DFT results

rutile GeO2 (P4_2/mnm), (001) slab, 7.3 Å film; HSE06@PBE; valence band maximum below the vacuum level 8.50 eV
Cs2SnI6 double perovskite, (111) slab, 13.9 Å film; PBE; valence band maximum below the vacuum level 5.72 eV; vs experiment: Cs2SnI6 (Fm-3m): ionisation energy = 5.94 eV (powder, 300 K, UPS)
stishovite (SiO2) (P4_2/mnm), (001) slab, 6.7 Å film; PBE; valence band maximum below the vacuum level 6.93 eV; vs experiment: SiO2 (amorphous): ionisation energy = 9.4 eV
anatase HfO2 (I41/amd), (001) surface, 13.1 Å film; HSE06@PBE; valence band maximum below the vacuum level 7.14 eV
HfZrTi2O8 (Imm2), (010) surface, 10.1 Å film; r2SCAN; valence band maximum below the vacuum level 7.43 eV
ordered InP0.4As0.4Sb0.2 (I-4m2), (100) slab, 8.6 Å film; PBEsol; valence band maximum below the vacuum level 4.75 eV
wurtzite ZnSe (P6_3mc), (11-20) slab, 8.0 Å film; PBEsol; valence band maximum below the vacuum level 5.85 eV; vs experiment: ZnSe (F-43m): ionisation energy = 6.82 eV (vacuum-cleaved surface)
Cd2SeTe (P3m1), (11-20) surface, 11.3 Å film; PBEsol; valence band maximum below the vacuum level 5.49 eV
CdCl2 (R-3m), two-dimensional structure, 2 layers; PBE+D3(BJ); valence band maximum below the vacuum level 7.98 eV
orthorhombic GeS (Pnma), sheet, 1 layer; r2SCAN; valence band maximum below the vacuum level 5.27 eV; vs experiment: GeS (orthorhombic layered, Pnma): ionisation energy = 5.74 eV (XPS)
ZrO2, (100)-oriented film, about 7 Å thick; PBE; valence band maximum below the vacuum level 7.42 eV
SnSi2 (I-4m2), (100) slab, 6.1 Å film, hydrogen-capped; r2SCAN; valence band maximum below the vacuum level 4.73 eV
PdF4 (I4_1md), (100) slab, 6.6 Å film; HSE06@PBE; valence band maximum below the vacuum level 10.27 eV
ordered WSe0.5Te1.5 (Pm), two-dimensional structure, 1 layer; vdW-DF-cx (remark: doubtful); valence band maximum below the vacuum level 4.56 eV
β-GaN, (110) slab, 9.5 Å film; PBE0@PBE; valence band maximum below the vacuum level 7.04 eV; vs experiment: GaN (P63mc): ionisation energy = 7.5 eV (p-type; sum of electron affinity and band gap)
tetragonal LaNbO4, (001) slab, 8.6 Å film; PBEsol; valence band maximum below the vacuum level 6.88 eV